- Si3Ge2Sn (010) surface (Imm2), H-capped slab of thickness 6.0 Å: DFT-PBE (remark: doubtful: it includes the strain energy of another functional's geometry) surface energy referenced to the bulk and molecular H2 0.206 J m⁻²
- monoclinic hafnia (P21/c), neutral Va_{Hf}, Hf-rich limit, 24-atom supercell: PET-OMat-S (machine-learned potential) formation energy 16.3 eV
- TiHf2N3 (Immm): DFT-PBEsol mean density of states in a window of roughly ±0.4 eV centred on EF 0.367 states/eV per atom, direction-averaged Drude plasma frequency 7.468 eV, product of resistivity and electron mean free path, averaged over directions 7.276 10⁻¹⁶ Ω m², mixing energy relative to HfN and TiN in the Fm-3m structure 17.39 meV atom⁻¹
- InSbSeTe2 (R3m), Mg substituting for Sb, 25% Mg: DFT (LDA) theoretical electronic gap between occupied and empty levels 0.000 eV
- Pb3Se2Te (010) surface (P21/m), 6.6 Å thick film: SevenNet-0 (machine-learned potential) specific surface energy 0.3 J m⁻²
- PdSe2 (palladium diselenide) (Pa-3): DFT-PBEsol lattice constant a 6.151 Å
- NbMo2CN2 (P3m1): PET-OMAD-S (machine-learned potential) volume per atom 10 Å^3/atom
- quartz (silicon dioxide) (P3121), (10-10)-oriented surface, 5.7 Å thick film: DFT-PBEsol ionization potential 8.6 eV [expt.: SiO2 (amorphous): ionisation energy = 9.4 eV]
- MoSeTe (P-3m1), sheet, 2 layers: PBE0@PBE ionization potential 4.7 eV
- Nb3CN2 (010) surface (Immm), 6.6 Å thick film: PET-OMat-S (machine-learned potential) specific surface energy 1.1 J m⁻²
- AlGaCu2O4 (P-3m1): hybrid DFT (HSE06) theoretical widest gap in the density of states around EF 2.980 eV, theoretical electronic gap between occupied and empty levels 2.980 eV [expt.: CuAl0.5Ga0.5O2 (alloy, R-3m): band gap = 2.84 eV (optical absorption)]
- TiZr3Se8, two-dimensional structure: MACE-MPA-0+D3(BJ) (machine-learned potential) E_form -1.2 eV/atom
- Sn2SO3 (R-3m): DFT (r2SCAN) volume per atom 17 Å^3/atom
- Pd3Pt2NiSi3 (Amm2): DFT-PBEsol volume per atom 14 Å^3/atom
- PdCu (R-3m): WC theoretical band gap 0.0 eV [expt.: PdCu (Pm-3m): band gap = 0 eV (metallic, no gap)]
- ZnTiO3 (zinc metatitanate) (Pna21), (010)-oriented surface, 10.2 Å thick film: DFT (r2SCAN) ionization potential 6.9 eV